We ran DFT-r2SCAN on VInO₄ (011̄) (space group P1̄) (remark: on (01−1), nearest to In and O) and found that its barrier to splitting gaseous H2 in r2SCAN is 0.07 eV, its barrier to splitting adsorbed H2 in r2SCAN is 0.28 eV, its transition-state energy for splitting H2 in r2SCAN is 0.07 eV and its energy of H2's fragments side by side in r2SCAN is -0.56 eV.
We ran DFT-PBEsol on HfGe₃O₈ (space group P3̄m1) and found that its net magnetic moment is 0.00 μB/atom.
When Bi₂Pt₃Na₄ (space group P6̄2m) (face: (0 0 1)) is calculated with r²SCAN, with faces that a learned potential relaxed and DFT didn't, the formation energy of a 5 nm particle, from slabs that a learned potential relaxed and DFT didn't is -0.214 eV per atom.
We ran r²SCAN+rVV10 on PdSeO₃ (space group P2₁/m) and found that its formation energy is -0.70 eV/atom.
We ran r²SCAN+U on CaNi4O8 (space group R-3m) and found that its shear modulus is 59 GPa and its Young's modulus is 150 GPa.
When Mo₆RaO₁₂ (space group I4/m) is calculated with DFT-HSE06, the net magnetic moment is 0.00 μB/atom.
We ran r²SCAN+U on Nb₂SnTi₃O₁₃ (space group P2/m) and found that its net magnetic moment is 0.00 μB/atom.
We ran DFT-r2SCAN on MgAl6SiAs8 (space group P-42m) and found that its volume is 23.0 Å³/atom.
We ran DFT-HSE06 on orthorhombic WMgPb₂O₆ and found that its calculated least direct gap is 3.44 eV and its calculated band gap with spin-orbit coupling is 3.38 eV.
When the (110) surface of LaNiGe3 (space group I4mm) (no spin) is calculated with DFT-r2SCAN, the work function is 3.94 eV.
When ZrTiNi2Ge2 (space group P-4m2) is calculated with DFT-r2SCAN, the bulk modulus is 153 GPa.
We ran r²SCAN+rVV10 on SnHfLiP₃ (space group P3̄m1) and found that its shear modulus is 30 GPa and its Young's modulus is 75 GPa.
When chalcopyrite-type LiPN₂ is calculated with DFT-r2SCAN, the density is 2.95 g/cm³ and the cohesive energy is 4.60 eV/atom.
When CoTc₃Ge₄ (space group R3) is calculated with DFT-r2SCAN, the largest atomic moment is 0.95 μB, the magnetisation is 0.00 T, the size of the spin polarisation at Fermi level is 0.00 % and the lead of parallel spins over the best other order is -13 meV per magnetic atom.
When VCo₂Ge (space group Fm3̄m) is calculated with DFT-r2SCAN, the shear modulus is 91 GPa and the Young's modulus is 241 GPa.
We ran DFT-r2SCAN on Au₇Cu₁₁Si₂ (112̄) (space group Cm) and found that its surface energy is 1.21 J/m2.
When Lu8Nb8O31 (space group P1) is calculated with DFT-r2SCAN, the net magnetic moment is 0.00 μB/atom.
When interstitial H in purple plague (AuAl2) (space group Fm-3m) is calculated with DFT-PBEsol, the binding energy of one added H atom is -0.83 eV, the volume that one added H atom takes up is 3.4 Å³ and the change of the cell's net moment with one H atom added is 0.00 μB.
We ran DFT-r2SCAN on Ni₅Ac (space group P6/mmm) and found that its largest atomic moment is 0.50 μB, its magnetisation is 0.24 T, its size of the spin polarisation at Fermi level is 56 % and its lead of parallel spins over the best other order is 25 meV per magnetic atom.
We ran r²SCAN+rVV10 on W₄Gd₂O₁₅ (space group P2₁/c) and found that its bulk modulus is 49 GPa.
We ran DFT-r2SCAN on Th₃Y₄CsAs₆Te₂ (space group R3̄m) and found that its density is 6.81 g/cm³, its energy above competing phases is 28 meV/atom, its cohesive energy is 5.22 eV/atom and its states at Fermi level is 0.33 per eV per atom.
When Hg₄Ag₃Sc (110) (space group Im3̄m) is calculated with DFT-r2SCAN, the surface energy is 0.59 J/m2.
When Ca₃SiO₅ (space group P4/nmm) is calculated with an estimate of Ce³⁺'s light (r²SCAN+U ΔSCF and a learned potential's force constants), the estimated Stokes shift of Ce³⁺ is 0.39 eV and the estimated width of each of Ce³⁺'s two emission bands at 300 K is 258 meV.
We ran DFT-r2SCAN on Ti₃Cu₄O₈ (101̄4) (space group R3̄m) and found that its surface energy is 1.17 J/m2.
We ran r²SCAN+U on CrGa₃O₆ (space group I4̄m2) and found that its volume is 10.5 Å³/atom.
We ran DFT-r2SCAN on a neutral missing N atom (VN) in Hf₂Y₂N₃ (space group C2/m) and found that its change of the net moment by a vacancy is 0.00 μB.
We ran r²SCAN+rVV10 on Zr₄Sc₈Cs₃O₈N₈ (space group R3̄m) and found that its bulk modulus is 122 GPa.
We ran DFT-r2SCAN on W₃Cs₂O₈F₄ (space group C2) and found that its bulk modulus is 34 GPa.
We ran DFT-HSE06 on Si31C33 (space group P-43m) and found that its net magnetic moment is 0.00 μB/atom.
We ran r²SCAN+rVV10 on TaSrN₂ (space group P2₁/m) and found that its bulk modulus is 124 GPa.
We ran DFT-r2SCAN on CrB-type CuZr (130) and found that its surface energy is 1.72 J/m2.
When Pt₂Ru₃Ti₃ (space group P2/m) is calculated with DFT-r2SCAN, the bulk modulus is 235 GPa.